Computed values

LiAgF6 [P-31c]
functional: r²SCAN+rVV10
volume: 12.3 A^3/atom

HfNF [P2₁3]
functional: r2SCAN meta-GGA
volume: 12.3 A^3/atom

HfCu₂P₂ [P3̄m1]
functional: r2SCAN meta-GGA
volume: 15.2 A^3/atom

ScInF₆ [R3̄]
functional: r²SCAN+rVV10
volume: 14.0 A^3/atom

Sr₃CaSnO₆ [R3̄c]
functional: r2SCAN meta-GGA
volume: 14.9 A^3/atom

Tl2Cu2GeS4 [Pccm]
functional: HSE06+D3
volume: 20.4 A^3/atom

BaZnGeO₄ [P6₃]
functional: r²SCAN+rVV10
volume: 15.5 A^3/atom

hcp Cd [P63/mmc]
functional: r2SCAN meta-GGA
volume: 22.1 A^3/atom
observed: volume = 21.59 Å³/atom (diffraction)

Th₄CN₃ [Pm3̄m]
functional: GGA-PBE
volume: 17.8 A^3/atom

DyCo2RuB2 [Cmmm]
functional: r2SCAN meta-GGA
volume: 11.5 A^3/atom

ReO(PO₄) [P4/n], spin-restricted
functional: r2SCAN meta-GGA
volume: 11.1 A^3/atom

Au₂ZrSn [Fm3̄m]
functional: r2SCAN meta-GGA
volume: 20.0 A^3/atom